Computed values

glaserite K<sub>3</sub>NaS<sub>2</sub>O<sub>8</sub>, at 7.5 GPa by GGA-PBEsol => low-frequency dielectric constant 5.7
SnReS<sub>2</sub>Se<sub>2</sub> (space group No. 156), +1.5% biaxial strain in the (0001) plane by rev-vdW-DF2 => calculated band gap E<sub>g</sub> 0.00 eV
Sr<sub>2</sub>HfTiO<sub>6</sub> (space group No. 123) by GGA-PBEsol => lattice parameter a 5.640 Å, lattice parameter c 4.019 Å, density 6.464 g/cm^3, average nearest-neighbour interatomic distance 2.137 Å
CoPd<sub>3</sub>Cu<sub>2</sub>Sn<sub>6</sub> (space group No. 164) by GGA-PBEsol => atomic volume 18.7 Å3/atom
BiScO<sub>3</sub> (bismuth scandate) (space group No. 161) by SCAN => calculated lowest direct band-gap energy E<sub>dir</sub> 3.446 eV
InBP2 (space group P-4m2), +3% biaxial strain in the (001) plane by r²SCAN => lattice parameter a 3.701 Å, lattice parameter c 10.83 Å, density 4.199 g/cm^3, average nearest-neighbour interatomic distance 2.254 Å, smallest first-neighbour distance of indium 2.473 Å, maximum first-shell In–neighbour separation r<sub>max</sub> 2.501 Å
In3Ga2AlP6 (space group P3m1) by PET-OMat-S+D3(BJ) (machine-learned potential) => lowest Γ-point phonon frequency excluding acoustic modes (imaginary reported as negative) 36.11 cm-1
PbSi<sub>3</sub>C<sub>2</sub>Ge<sub>2</sub> (space group No. 35) by GFN1-xTB (tight binding) => DOS near E<sub>F</sub> (about ±0.2 eV) 0.257 states/eV per atom
LuHf<sub>2</sub>Zr (space group No. 25) by SCAN => DOS near E<sub>F</sub> (about ±0.2 eV) 0.732 states/eV per atom, average band velocity magnitude at E<sub>F</sub> 3.067 10⁵ m/s
hcp cobalt (space group No. 194) by LDA => lattice parameter a 2.429 Å, lattice parameter c 3.915 Å, density 9.787 g/cm^3, average nearest-neighbour interatomic distance 2.408 Å, shortest Co nearest-neighbor distance 2.408 Å [measured: a = 2.51, c = 4.09 Å (hcp, 298 K), density = 8.85 g/cm³ (ε, hexagonal)]
Pb3Zn2S3Se2 (space group Cm) by HSE06@PBE => calculated band gap E<sub>g</sub> 1.79 eV
CdZnSeTe (space group No. 156), +0.8% uniaxial strain along [11-20] by Stillinger-Weber (force field) (remark: without LO-TO splitting) => maximum zone-center phonon frequency (no LO-TO splitting) 301 cm-1
TiWCN (space group No. 143), at 2.5 GPa by GGA-PBE => DOS near E<sub>F</sub> (about ±0.4 eV) 0.353 states/eV per atom
B3 zinc oxide, -4.5% biaxial strain in the (110) plane by GGA-PBEsol (remark: without LO-TO splitting) => maximum zone-center phonon frequency (no LO-TO splitting) 438 cm-1 [measured: unstrained ZnO (P63mc): highest zone-centre phonon = 551.7 cm⁻¹ (single crystal, 10 K, inelastic neutron scattering)]
Sr<sub>2</sub>GeMnO<sub>6</sub> (space group No. 164), on the lattice of Sr2PbMnO6 by GGA-PBE => largest local magnetic moment (spin contribution) 2.960 μB
defect chalcopyrite zinc indium telluride, at 6 GPa by GGA-PBEsol => lattice parameter a 5.854 Å, lattice parameter c 11.65 Å, density 6.697 g/cm^3, average nearest-neighbour interatomic distance 2.618 Å, smallest first-neighbour distance of zinc 2.568 Å, maximum first-shell Zn–neighbour separation r<sub>max</sub> 2.568 Å [measured: ZnIn2Te4 (defect chalcopyrite, I-4) at ambient pressure: a = 6.122, c = 12.24 Å (298 K), density = 5.83 g/cm³]
Au<sub>2</sub>CuIn (space group No. 25), on the lattice of Au2AgIn by GGA-PBE => DOS near E<sub>F</sub> (about ±0.2 eV) 0.293 states/eV per atom, average band velocity magnitude at E<sub>F</sub> 10.42 10⁵ m/s
NaSb (space group No. 123) by MACE-MPA-0 (machine-learned potential) (remark: without LO-TO splitting) => maximum zone-center phonon frequency (no LO-TO splitting) 163 cm-1
La2RuGaO6 (space group P4/mmm) by GGA-PBEsol => DOS near E<sub>F</sub> (about ±0.2 eV) 0.330 states/eV per atom, spin polarisation near the Fermi level -17.19 %, largest local magnetic moment (spin contribution) 0.294 μB
alpha-cristobalite SiO2 (space group P41212) by HSE03 => calculated lowest direct band-gap energy E<sub>dir</sub> 7.101 eV [measured: SiO2 (P42/mnm): optical gap = 8.75 eV (single crystal, 290 K, optical absorption threshold)]
BiSbTe (space group No. 156), +4.5% uniaxial strain along [1-100], other dimensions held by PET-MAD-S 1.6 (machine-learned potential) => strain energy per atom 10.53 meV/atom, uniaxial tensile stress (negative in compression) 2.117 GPa
InGaAlAs3 (space group P3m1), on the lattice of InGaAlP3 by r²SCAN => calculated band gap E<sub>g</sub> 1.12 eV
LuAuSn (space group F-43m), at 2 GPa by MACE-MPA-0 (machine-learned potential) => lowest Γ-point phonon frequency excluding acoustic modes (imaginary reported as negative) 119.8 cm-1
ZrSi<sub>4</sub>C<sub>5</sub> (space group No. 160) by GGA-PBE => calculated lowest direct band-gap energy E<sub>dir</sub> 1.003 eV